Calculated properties

When Rh₂CuAl [Fm3̄m] is calculated with DFT-HSE06, the V/N is 12.9 Å³/atom.

When Y₂FeNi [P4/mmm] is calculated with DFT-PBEsol, the V/N is 18.5 Å³/atom.

We ran DFT-PBEsol on K4IBrCl2F4 [Amm2] and found that its V/N is 23.6 Å³/atom.

When Si₅CGe₄ [R3m] (-1% strain applied along the [0001] axis) is calculated with DFT-PBEsol, the V/N is 18.9 Å³/atom.

We ran DFT (LDA) on fluorite-type CoSi2 [Fm-3m] (-3% uniaxial strain along [111]) and found that its V/N is 12.1 Å³/atom. In experiments on unstrained CoSi2 (Fm-3m), the volume is 12.87 Å³/atom (diffraction).

When D03 Fe3Ga [Fm-3m] is calculated with DFT-PBEsol, the V/N is 11.4 Å³/atom. In experiments on Fe3Ga (Pm-3m), the volume is 12.67 Å³/atom (diffraction).

When GeS2 [I-42d] is calculated with DFT-r2SCAN, the V/N is 24.1 Å³/atom. Experimentally, GeS2 (I-42d) has a volume of 22.88 Å³/atom (diffraction).

We ran optB88-vdW on BaMgBiBr [R-3m] and found that its V/N is 35.8 Å³/atom.

We ran DFT-HSE06 on TiMnRhGe [F4̄3m] and found that its V/N is 13.0 Å³/atom.

When CdSiN2 [R-3m] is calculated with DFT-r2SCAN, the V/N is 15.6 Å³/atom.

When ScPtP [F4̄3m] is calculated with MACE-MPA-0 (machine-learned potential), the V/N is 17.8 Å³/atom.

We ran r²SCAN+rVV10 on SnGeSeTe [P21/m] and found that its V/N is 28.2 Å³/atom.

We ran PET-MAD-S 1.6 (machine-learned potential) on Cs2KWF6 [Fm-3m] and found that its V/N is 19.2 Å³/atom.

When Ti₃Ta₂NbV₃Ru₃ [Cmm2] is calculated with DFT-PBEsol, the V/N is 14.8 Å³/atom.

We ran SevenNet-l3i5 (machine-learned potential) on Pb2CdSSe2 [Imm2] and found that its V/N is 26.8 Å³/atom.

We ran r²SCAN+rVV10 on Co4HfTaSi4 [Cmmm] and found that its V/N is 12.7 Å³/atom.

We ran DFT (LDA) on Au₂In₃Sn [P4̄m2] and found that its V/N is 23.0 Å³/atom.

When Pb₂NH [P3̄m1] is calculated with DFT-r2SCAN, the V/N is 17.6 Å³/atom.

When Nb₄Si₃GeSe₄ [I4̄2m] is calculated with rVV10, the V/N is 19.3 Å³/atom.

When Al₂PSb [Pmc2₁] (-1.2% strain applied along the [001] axis) is calculated with r²SCAN+D3(BJ)-ATM, the V/N is 24.2 Å³/atom.

We ran r²SCAN+SOC on TiNb₃C₃ [R3m] and found that its V/N is 12.3 Å³/atom.

We ran rVV10 on Sc₄Se₃Te₃ [Cm] and found that its V/N is 27.3 Å³/atom.

When HfZrS₃Se [Cm] is calculated with HSE06+D3(BJ), the V/N is 22.0 Å³/atom.

We ran r²SCAN+D3(BJ)-ATM on BiAlPAs [R3m] and found that its V/N is 27.1 Å³/atom.